1. LiBa4Ta3O12 (P63mc): PBE0 lattice constant a 5.790 Å, lattice constant c 19.134 Å; vs experimental value: a = 5.802, c = 19.085 Å (diffraction)
2. NaAsS2 (P21/c): rVV10 energy of formation -0.66 eV/atom
3. α-elemental chromium: rVV10 bulk modulus 213 GPa; vs experimental value: bulk modulus 160 GPa (298 K)
4. GdAgGe (P-62m): rev-vdW-DF2 net moment 2.34 μB/atom